## intermetallic Hf2PtAu (P21/m, #11), (100) surface, 10.2 Å slab
GGA-PBEsol results
γ_surf: 1.78 J/m^2

## Sc2ZrNiCu2Al3 (Amm2)
DFT-LDA results
density of states N(E) averaged over approximately E_F ± 0.4 eV: 0.618 states/eV per atom

## rh-indium sesquioxide, Pd_In, site fraction 1/12
r²SCAN results
total magnetization of the cell: 0.960 μB
highest spin moment of any atom: 0.632 μB

## BeAg2SiSe4 (I-4), S substituting for Se, 1 in 16
HSE results
calculated maximum bandgap in the neighbourhood of the Fermi energy: 2.504 eV
calculated occupied-unoccupied gap: 2.504 eV

## SbPbF7 (P-1, #2), Sn_Pb, site fraction 1/4
r2SCAN+rVV10 results
a-axis lattice constant: 4.702 angstrom
b-axis lattice constant: 7.348 angstrom
cell length c: 7.540 angstrom
mean distance between the dopant and the closest atom: 2.097 angstrom
change in cell volume per atom: 0.177 %

## intermetallic RhCoAl2 (Fm-3m, #225)
HSE12s results
density of states N(E) averaged over approximately E_F ± 0.4 eV: 0.247 states/eV per atom

## copper hafnium sulfide Cu2HfS3 (P21/m, #11)
GGA-PBEsol results
bulk modulus: 59 GPa

## Ga3B3NAs5 (P2, #3), Sn_As (site 1 of 3), site fraction 1/10
r²SCAN results
a-axis lattice constant: 5.002 angstrom
b-axis lattice constant: 5.348 angstrom
cell length c: 7.667 angstrom
avg. dopant–NN distance (4 neighbors): 2.377 angstrom
change in cell volume per atom: 2.130 %

## zirconium zinc selenide Zr3Zn4Se (I4/mcm, #140), Mg_Zn, site fraction 1/16
GGA-PBEsol results
ΔE_sub: 0.81 eV

## Nb6Ni7 (R-3m), (10-11) surface, 12.4 Å film
HISS results
work function φ: 4.13 eV

## lead cadmium tin telluride Pb2CdSnTe4 (R3m, #160), Pb_Te^{0} (next to 3 Pb and 3 Sn), supercell size: 32 atoms, reference: pure elements
rev-vdW-DF2 results
E_f: 1.79 eV

## SrHgO2, (11-20) film, about 12 Å thick, with Zn for the outermost Hg
HSEsol results
calculated bandgap: 3.73 eV

## intermetallic Ti2Ag (I4/mmm, #139), Au_Ti, site fraction 1/18
r2SCAN+SOC results
density of states N(E) averaged over approximately E_F ± 0.4 eV: 0.768 states/eV per atom

## Nb4AlC2As (P-6m2, #187), (11-20) surface, 6.4 Å slab
r2SCAN+D3(BJ) results
γ_surf: 2.81 J/m^2

## ordered AlP0.5As0.5 (R3, #146)
HSE results
calculated maximum bandgap in the neighbourhood of the Fermi energy: 1.395 eV
calculated occupied-unoccupied gap: 1.395 eV

## Tl2O2ClBr (Pmm2, #25), two-dimensional (2D) nanosheet, 2 ML
HSE06+D3 results
cleavage energy E_cl: 0.16 J/m^2

## Ge2C (I41/amd, #141), O_i^{0}, 30-atom supercell, C-rich conditions
r2SCAN+rVV10 results
remark: doubtful: it includes the strain energy of another functional's geometry
E_f: -1.77 eV

## intermetallic Fe4Pd5 (I4/mmm, #139)
PBEsol+DMFT results
largest screened d-shell local moment in the paramagnetic phase: 2.793 μB
largest unscreened (instantaneous) d-shell local moment: 2.940 μB

## ordered MgIn0.5Ga0.5 (P4/mmm, #123), Zn_In, Zn doping level: 25%
r²SCAN results
remark: doubtful: the k-mesh, or the interpolation on it, may be too coarse
a-axis lattice constant: 3.093 angstrom
cell length c: 8.346 angstrom
avg. dopant–NN distance (12 neighbors): 3.103 angstrom
change in cell volume per atom: -3.308 %

## molybdenum ditelluride (P-6m2, #187), two-dimensional (2D) nanosheet, 2 ML
rVV10 results
calculated lowest direct band-gap energy E_dir: 1.009 eV
observed: MoTe2 (P63/mmc): smallest direct gap = 1.06 eV (roughly, as the A exciton's energy, at an unstated temperature, by spectroscopic ellipsometry, on exfoliated multilayer flakes)

## copper(II) oxide (P42/mmc, #131), Br_O, site fraction 1/16
optB86b-vdW results
density of states N(E) averaged over approximately E_F ± 0.4 eV: 0.569 states/eV per atom

## Ti4C2O (C2/m, #12), (001) surface, 4.6 Å slab
optB88-vdW results
work function φ: 4.42 eV

## intermetallic HfCrRuAl (F-43m, #216)
GGA-PBEsol results
ΔH_f: -0.39 eV per atom

## intermetallic Y3PdCu2 (P4/mmm, #123)
rVV10 results
remark: doubtful: it includes the strain energy of another functional's geometry
ΔH_f: -0.47 eV per atom

## intermetallic FeCo4Ni2 (R3m, #160), (11-20) surface, 6.1 Å slab
DFT-LDA results
density of states N(E) averaged over approximately E_F ± 0.2 eV: 1.320 states/eV per atom
spin polarisation of the electronic states near the Fermi level: -68.69 %
highest spin moment of any atom: 3.001 μB

## Mg5SSe4 (Immm)
HLE17 results
remark: doubtful
effective mass of electrons: 0.33 m₀

## BaPt4In6 (P-6m2)
HSE results
density of states N(E) averaged over approximately E_F ± 0.4 eV: 0.296 states/eV per atom

## A15 tungsten
revTPSS results
remark: doubtful: the average over energy may be far from the value at the Fermi level itself, and can even change the other way
density of states N(E) averaged over approximately E_F ± 0.4 eV: 0.430 states/eV per atom

## ordered Ge0.75Si0.25 (P21/m, #11), v_Ge^{0} (site 3 of 3), 32-atom supercell, Ge-rich conditions
GGA-PBEsol results
E_f: 2.16 eV

## yttrium silver telluride YAgTe2 (P-421m, #113)
HSE results
calculated bandgap: 1.49 eV

## Rb2KTlI4 (P2/m), neutral Tl vacancy, 32-atom cell
GGA-PBEsol results
total magnetization of the cell: 1 μB
highest spin moment of any atom: 0.099 μB

## ilmenite-type zinc metasilicate, In_Si, site fraction 1/8
DD-RSH-CAM results
calculated maximum bandgap in the neighbourhood of the Fermi energy: 5.361 eV
calculated occupied-unoccupied gap: 0.000 eV
total magnetization of the cell: 1 μB
highest spin moment of any atom: 0.161 μB